First-principles data

1. RhPt₂ [P3̄m1, #164], +1.5% (0001) biaxial strain: DFT (PBE) lattice parameter along the a axis 2.819 Å, c 6.694 Å, density 17.78 g/cm³, ⟨d_NN⟩ 2.735 Å, shortest Rh–neighbor distance in the first coordination shell 2.735 Å, d_max from Rh to its first coordination shell 2.819 Å
2. Sn₃S₂Se [Immm, #71], using the Pb₃S₂Se cell parameters: optB88-vdW calculated band gap 0.00 eV
3. Ni₃Au₃Sn₂ [Pm, #6]: WC (remark: doubtful: it includes the strain energy of another functional's geometry) enthalpy of formation -0.07 eV/atom
4. CoAu₂Cu [C2/m, #12]: PET-OMat-S (machine-learned potential) enthalpy of formation 0.20 eV/atom
5. Al₄InN₅ [R3̄m, #166]: DFT (PBEsol) enthalpy of formation -0.96 eV/atom
6. CsCl-type LaZn [Pm3̄m, #221], -3% biaxial strain parallel to (111), zero out-of-plane strain: DFT (PBE) ⟨d_NN⟩ 3.171 Å, shortest Zn–neighbor distance in the first coordination shell 3.171 Å, d_max from Zn to its first coordination shell 3.258 Å
7. VSi [Fm-3m]: RPBE (remark: without LO-TO splitting) highest phonon wavenumber at q = 0 (without LO–TO splitting) 387 cm⁻¹
8. Na₃Cd [Fm3̄m, #225]: LDA+SOC D(E) averaged from about 0.2 eV below to about 0.2 eV above E_F 0.435 states/eV per atom, average band velocity magnitude at E_F 8.281 10⁵ m/s
9. double perovskite Ba₂MgWO₆ [Fm3̄m, #225], -0.8% (001) biaxial strain: CHGNet 0.3.0 (machine-learned potential) total energy per atom referenced to zero strain 0.784 meV atom⁻¹, average in-plane stress (σ_xx + σ_yy)/2 (tensile > 0) -1.172 GPa
10. InAlN₂ [Cm, #8], +2.4% [010] uniaxial strain: PET-OMAD-S+D3(BJ) (machine-learned potential) atomic volume 12.7 Å³ per atom
11. cubic perovskite PbSnO₃ [Pm3̄m, #221]: DFT (PBE) atomic volume 14.0 Å³ per atom [observed: PbSnO3 (Fd-3m): volume 15.39 Å³/atom (diffraction)]
12. LuTaO₄ [Pmn2₁, #31]: PBE0@PBE calculated direct gap E_g,dir 7.196 eV